First-principles data

formula; space group; system; functional; mean atomic volume [Å³ per atom]; lab value
Be3OF4; Ima2; -; r²SCAN; 9.3; -
Ge2 Si1 V5; I4/mcm; no spin; r²SCAN; 13.3; -
KPtSb; P63/mmc; -; r²SCAN+rVV10; 29.5; -
Co1 F7 Li1 V1; P1̄; -; r²SCAN+U; 11.2; -
Hf1 Pt2 Th1; Pmn2₁; no spin; r²SCAN; 21.5; -
CoSb2O6; P42/mnm; -; r²SCAN+U+rVV10; 11.2; volume = 11.14 Å³/atom (diffraction)
Cr2F5; C2/c; -; r²SCAN; 12.8; volume = 12.85 Å³/atom (diffraction)
H4 Na8 O7; C2/m; -; r²SCAN+rVV10; 11.2; -